(C6H4S4)(C6O2I4) (P-1): calculated and measured properties

Volume. Calculations give 16.63 Å³/atom with HSE06+D3(BJ), 16.61 Å³/atom with r2SCAN+rVV10+SOC, 17.05 Å³/atom with r2SCAN+D3(BJ)-ATM, 16.61 Å³/atom with r2SCAN+rVV10, 18.42 Å³/atom with vdW-DF2, 14.76 Å³/atom with LDA, 16.72 Å³/atom with rVV10, 17.74 Å³/atom with optPBE-vdW, 17.01 Å³/atom with r2SCAN+D4, 17.2 Å³/atom with PET-MAD-S 1.6+D3(BJ) (machine-learned potential) and 16.86 Å³/atom with r2SCAN+D3(BJ). Experiment gives 17.76 Å³/atom (300 K, diffraction).